We ran PBE+D3(BJ) on CuAu-ordered GaAs$_{0.5}$Sb$_{0.5}$ (cell parameters taken from Ga$_{2}$PSb) (remark: doubtful: the gap is so narrow that the bands may be crossed or inverted) and found that its theoretical min. direct gap is 0.088 eV. Measurements on unstrained GaAs0.5Sb0.5 (alloy, F-43m) find a band gap of 0.81 eV. When an ultrathin sheet of GaSe (gallium selenide) is calculated with HSE06, the theoretical min. direct gap is 3.166 eV. We ran GW (G₀W₀@PBE) on cubic rubidium lead bromide (Pm$\bar{3}$m, no. 221) and found that its theoretical min. direct gap is 2.457 eV. When NaSbSe$_{2}$ (R$\bar{3}$m, no. 166) is calculated with HSE06@PBE, the theoretical min. direct gap is 1.421 eV. When NaSbSe2 (Fm-3m) is measured, the band gap is 1.3 eV (298 K, approximate). When InGaO$_{3}$ (R3c, no. 161) ((11$\bar{2}$0)-plane biaxial strain: -0.8%) is calculated with LDA, the theoretical min. direct gap is 1.815 eV. In experiments on unstrained InGaO3 (β-Ga2O3 type, C2/m), the band gap is 3.3 eV (approximate). We ran PBEsol on ordered Zr$_{0.5}$Ti$_{0.5}$O$_{2}$ (Pmma, no. 51) ((001)-plane biaxial strain: -3%) and found that its theoretical min. direct gap is 2.462 eV. Measurements on unstrained Zr0.5Ti0.5O2 (alloy, Pbcn) find a band gap of 3.65 eV (diffuse reflectance at room temperature). When Pb3Sn2Se2Te3 (I4mm) (-3% uniaxial strain along [110]) is calculated with PBEsol, the theoretical min. direct gap is 0.387 eV. We ran revPBE on H2CdGeO4 (Pm) (-1% biaxial strain in the (001) plane) and found that its theoretical min. direct gap is 1.502 eV. When scrutinyite-type tin dioxide is calculated with PBEsol, the theoretical min. direct gap is 0.891 eV. Measurements on SnO2 (Pbcn) find a band gap of 3.74 eV (film, optical transmission). When SnSSe (Cc, no. 9) is calculated with PBE, the theoretical min. direct gap is 1.640 eV. We ran GW (G₀W₀@PBE) on AlAsO4 (I-4) (on the lattice of AlPO4) and found that its theoretical min. direct gap is 7.775 eV. When an ultrathin sheet of InSe (indium monoselenide) is calculated with PBE0@PBE, the theoretical min. direct gap is 2.837 eV. When Li$_{6}$Hf$_{2}$O$_{7}$ (C2/c, no. 15) is calculated with PBE, the theoretical min. direct gap is 4.468 eV. We ran MS2 on In2AlGaMg2O8 (Pm) (+3% uniaxial strain along [001], other dimensions held) and found that its theoretical min. direct gap is 2.283 eV. When ordered Ge$_{0.5}$Si$_{0.5}$O$_{2}$ (C222$_{1}$, no. 20) is calculated with HSE06+D3(BJ), the theoretical min. direct gap is 6.307 eV. We ran HSE06@PBE on Mg4SSeTe2 (P-42m) (+0.5% biaxial strain in the (001) plane) and found that its theoretical min. direct gap is 2.652 eV. When BAl3P2As2 (P3m1) is calculated with HSE06, the theoretical min. direct gap is 1.410 eV. We ran r2SCAN on KF (potassium fluoride) (Fm$\bar{3}$m, no. 225) and found that its theoretical min. direct gap is 6.913 eV. Experiment gives KF (Fm-3m) a band gap of 10.8 eV (rock salt, mostly low-temperature values). When Li$_{7}$NbO$_{6}$ (R3, no. 146) is calculated with HSE06@PBE, the theoretical min. direct gap is 6.112 eV. We ran GLLB-SC on GaAl$_{2}$N$_{3}$ (P$\bar{3}$m1, no. 164) and found that its theoretical min. direct gap is 5.803 eV. Measurements on GaAl2N3 (alloy, P63mc) find a band gap of 4.87 eV (film, optical transmittance and reflectance). We ran HSE06@PBE on K$_{2}$SeBr$_{6}$ (potassium hexabromoselenate) (Fm$\bar{3}$m, no. 225) (under 1 GPa pressure) and found that its theoretical min. direct gap is 2.930 eV. We ran PBEsol on GaB$_{4}$N$_{3}$P$_{2}$ (R3m, no. 160) (under biaxial strain of +3% in the (0001) plane, other dimensions fixed) and found that its theoretical min. direct gap is 0.782 eV. We ran HSE06@PBE on ordered CaBr$_{0.5}$I$_{1.5}$ (P3m1, no. 156) (cell parameters taken from Pb$_{2}$BrI$_{3}$) and found that its theoretical min. direct gap is 5.088 eV. When KZnP (P6$_{3}$/mmc, no. 194) ((0001)-plane biaxial strain: -1%) is calculated with PBE, the theoretical min. direct gap is 0.881 eV. We ran HSEsol on an ultrathin sheet of ZrS$_{2}$ (zirconium disulfide) (cell parameters taken from ZrSe$_{2}$) and found that its theoretical min. direct gap is 2.588 eV. When NaH (Fm-3m) is calculated with HSE06@PBE, the theoretical min. direct gap is 5.817 eV. We ran B3PW91 on SiGe (Pmma) and found that its theoretical min. direct gap is 1.581 eV. When As$_{2}$S$_{3}$ (arsenic(III) sulfide) (P$\bar{1}$, no. 2) (-2.25% [100] uniaxial strain) is calculated with HSE06@PBE, the theoretical min. direct gap is 2.694 eV. When unstrained As2S3 (phase not stated) is measured, the smallest direct gap is 2.9 eV (single crystal, optical absorption and reflectivity). When Li$_{4}$NCl (R$\bar{3}$m, no. 166) is calculated with GW (G₀W₀@PBE), the theoretical min. direct gap is 3.292 eV. When Bi$_{2}$Al$_{4}$O$_{9}$ (Pbam, no. 55) is calculated with r2SCAN0+D4, the theoretical min. direct gap is 5.077 eV. When Sr$_{2}$SnZrO$_{6}$ (P4/mmm, no. 123) (under 6 GPa pressure) is calculated with PBE, the theoretical min. direct gap is 4.295 eV. We ran HSE06 on SrPbTi$_{2}$O$_{6}$ (Fm$\bar{3}$m, no. 225) and found that its theoretical min. direct gap is 3.249 eV.